Simulation summary

Mo3TiSe3Te5 (P3m1, #156), Bi_Se (site 3 of 3), 1 out of 9 by DFT-r2SCAN => density of states N(E) averaged over approximately EF ± 0.4 eV 0.290 states/eV per atom
HfO2 (hafnium oxide) (Pca21, #29), (100) face, 10.4 Å thick layer by HSEsol (remark: doubtful: the cells may differ in a second way, such as a distortion that only some of them made, so their differences needn't come from the stated change) => calculated electronic band gap 5.6 eV [observed: bulk HfO2 (phase not stated): band gap = 5.8 eV (approximate)]
rutile tungsten dioxide (P42/mnm, #136) by PET-OMAD-S (machine-learned potential) => volume per atom 11 Å³/atom [observed: WO2 (P21/c): volume = 11.09 Å³/atom (diffraction)]
(100)-oriented Ga4Sr surface (I4/mmm, #139), 4.4 Å thick layer by PET-OMAD-S (machine-learned potential) => γ_surf 0.7 J m-2
GeSiO4 (P-421m), (001) surface, 5.6 Å film by DFT (LDA) (remark: doubtful: it includes the strain energy of another functional's geometry) => γ_surf 1.9 J m-2
ordered ZnSe0.5Te0.5 (P3m1, #156) by DFT (LDA) => bulk modulus K 61 GPa
TiTaAl6 (C2/m), (010) surface, 5.7 Å film by DFT-PBEsol => γ_surf 2.1 J m-2
Ti2ZrN3 (Immm, #71) by MACE-MPA-0 (machine-learned potential) => isotropic shear modulus μ (Hill approximation) 124.6 GPa, polycrystalline Young's modulus (Hill) 320.1 GPa, Poisson's ratio (Hill) 0.285
NbAl (Cmmm) by r²SCAN+rVV10 => calculated electronic band gap 0.0 eV
(110)-oriented InAu2Sc surface (Fm-3m, #225), 4.7 Å thick layer by DFT-r2SCAN => γ_surf 1.0 J m-2
SnHfO4 (Cmmm, #65), V_O⁰ (next to 1 Hf and 2 Sn), supercell of 24 atoms by DFT-PBE => avg. 1NN radial relaxation around the defect (+ outward, − inward) -0.050 Å, maximum atomic displacement in the host lattice 0.155 Å
(010)-oriented CoIn2Na3O6 surface (C2/m, #12), 4.7 Å thick layer by DFT-HSE06 => calculated electronic band gap 2.5 eV
Al4MoTi (C2/m, #12) by PET-OMAD-S (machine-learned potential) => isotropic shear modulus μ (Hill approximation) 79.16 GPa, polycrystalline Young's modulus (Hill) 195.6 GPa
(11-20)-oriented SiPb surface (P63mc, #186), 6.6 Å thick layer by DFT-PBE => WF 4.8 eV
ordered Ti0.5Zr0.5N (R-3m, #166) by DFT-PBE => a 3.141 Å, cell length c 15.29 Å
BaSrNb2O6 (Cmmm), neutral H interstitial, 30-atom cell by DFT-PBEsol => maximum atomic displacement in the host lattice 0.525 Å
(10-10)-oriented GaAl5N6 surface (P31m, #157), 14.1 Å thick layer by HSE06@PBE => calculated minimum direct band gap 4.239 eV
Fe (iron) (Fm-3m, #225), (111) face, 5.9 Å thick layer by revPBE => net magnetization 1.0 μB/atom
InS (indium monosulfide) (P63/mmc, #194), isolated sheet, 4L by PBE+D3(BJ) => cleavage energy 0.3 J m-2
Al4AsSb3 (I-42m), neutral Sb vacancy (site 2 of 2), 32-atom cell by DFT-r2SCAN => avg. 1NN radial relaxation around the defect (+ outward, − inward) -0.271 Å, maximum atomic displacement in the host lattice 0.368 Å
ilmenite-type manganese metagermanate, In_Ge, 1 out of 8 by DFT-HSE06 => calculated largest energy gap near the Fermi level 2.407 eV, calculated occupied-unoccupied gap 0.000 eV, net spin magnetisation per cell 1 μ_B, largest atomic spin magnetic moment 4.551 μ_B
V2CoNiSi2 (P-4m2), Ta substituting for V, 1 in 8 by DFT-PBE => energy of substitution 0.0 eV
(10-10)-oriented Ca2PbF6 surface (P-3m1, #164), 6.8 Å thick layer by DFT-PBEsol => γ_surf 0.6 J m-2
ZrTiSe4, sheet by GFN1-xTB (tight binding) (remark: doubtful: the average over energy may be far from the value at the Fermi level itself, and can even change the other way) => density of states N(E) averaged over approximately EF ± 0.4 eV 0.927 states/eV per atom